| Crystal | Space group | Case | experiment | Method | Remark | Highest-frequency Γ mode without LO–TO splitting [1/cm] |
|---|---|---|---|---|---|---|
| Ba2Cu3S5 | Cmmm | +3% biaxial strain in the (001) plane, other dimensions held | - | DFT-r2SCAN | without LO-TO splitting | 338 |
| SnHgAg₂S₂Se₂ | Fmm2, No. 42 | +2.4% biaxial strain parallel to (001), zero out-of-plane strain | - | DFT-r2SCAN | without LO-TO splitting | 297 |
| BiIn₂SbS₄ | P2/m, No. 10 | - | - | DFT-PBEsol | without LO-TO splitting | 219 |
| RhIr₅Si₄ | C2/m, No. 12 | +2.4% (001) biaxial strain | - | DFT-r2SCAN | without LO-TO splitting | 450 |
| AlCuV | I4mm, No. 107 | - | - | DFT-PBEsol | without LO-TO splitting | 331 |
| arsenic triselenide (As₂Se₃) | C2/m, No. 12 | [100] axis strained by +3%, remaining dimensions unchanged | - | r²SCAN+D3(BJ) | without LO-TO splitting | 252 |
| ZrSi₄C₂Ge₃ | Imm2, No. 44 | - | - | DFT-PBEsol | without LO-TO splitting | 798 |
| Ba₂OTe | P4/nmm, No. 129 | at the lattice parameters of Sr₂OTe | - | MACE-MPA-0 (machine-learned potential) | without LO-TO splitting | 419 |
| molybdenum trioxide-II | P2₁/m, No. 11 | [001] axis strained by +1.5%, remaining dimensions unchanged | unstrained MoO3 (Pnma): highest zone-centre phonon = 996 cm⁻¹ (298 K, b_u Mo-O stretch, infrared) | r²SCAN+rVV10 | without LO-TO splitting | 1049 |
| aluminum antimonide (AlSb) | P6₃/mmc, No. 194 | +1% (0001) biaxial strain | unstrained AlSb (F-43m): highest zone-centre phonon = 319 cm⁻¹ (infrared reststrahlen reflectivity) | DFT-r2SCAN | without LO-TO splitting | 306 |
| quaternary Heusler CoFeCrGe | F-43m, No. 216 | - | - | DFT-PBEsol | without LO-TO splitting | 260 |
| BeBaSbH | P3m1, No. 156 | - | - | DFT-PBEsol | without LO-TO splitting | 1473 |
| TiTaGaC | P-3m1 | - | - | DFT-r2SCAN | without LO-TO splitting | 682 |
| YSrSi₄ | I-4m2, No. 119 | at the lattice parameters of SrYAl₄ | - | DFT-PBEsol | without LO-TO splitting | 382 |
| SnCuLa₃Se₇ | P6₃, No. 173 | [11-20] axis strained by -4.5%, remaining dimensions unchanged | - | DFT-r2SCAN | without LO-TO splitting | 265 |
| ordered CdS₀.₆Se₀.₂Te₀.₂ | Imm2, No. 44 | - | - | DFT-PBEsol | without LO-TO splitting | 269 |
| Pb₄CGe₃ | P-4m2, No. 115 | +3% (001) biaxial strain | - | rev-vdW-DF2 | doubtful: the result may have an error that comes from the set-up or the analysis; without LO-TO splitting | 337 |
| BiSb₃P₄O₄ | P1, No. 1 | - | - | r²SCAN+D3(BJ) | without LO-TO splitting | 1047 |
| ordered Cs₁.₅Rb₀.₅N₃I | P4, No. 75 | - | - | DFT-r2SCAN | without LO-TO splitting | 2097 |
| InAl3As4 | P3m1 | - | - | DFT-PBEsol | without LO-TO splitting | 368 |
| Cd₇S₂Se₃Te₂ | R3m, No. 160 | - | - | DFT-PBEsol | without LO-TO splitting | 278 |
| Nb4Rh4SbAs3 | P-43m | - | - | DFT-PBEsol | without LO-TO splitting | 244 |
| ordered Cd₀.₂₅Zn₀.₇₅S | R3m, No. 160 | P = 1.5 GPa | - | DFT-PBEsol | without LO-TO splitting | 351 |
| MgZn3Se3Te | P3m1 | +1% biaxial strain in the (11-20) plane | - | PET-OMAD-S (machine-learned potential) | without LO-TO splitting | 293 |
| cadmoselite (cadmium selenide) | - | +1% (10-10) biaxial strain | - | DFT-r2SCAN | without LO-TO splitting | 180 |
| Co6ZnGaSn4 | P6/mmm | - | - | DFT-PBEsol | without LO-TO splitting | 305 |
| Be₂C₃ | Pnnm, No. 58 | - | - | DFT-PBEsol | without LO-TO splitting | 1862 |
| ordered Cd₀.₂₅Hg₀.₅Mg₀.₂₅Te | I-4, No. 82 | - | - | DFT-PBEsol | without LO-TO splitting | 245 |
| Y₃CuN | Pm-3m, No. 221 | - | - | DFT-PBEsol | without LO-TO splitting | 400 |
| AuCaP | P6₃/mmc, No. 194 | - | - | DFT-PBEsol | without LO-TO splitting | 256 |
| zinc sulfide (ZnS) | R3m, No. 160 | - | ZnS (F-43m): highest zone-centre phonon = 277 cm⁻¹ (Raman scattering at room temperature) | DFT-r2SCAN | without LO-TO splitting | 340 |
| Co₂RuV | P4/mmm, No. 123 | - | - | SOGGA | without LO-TO splitting | 253 |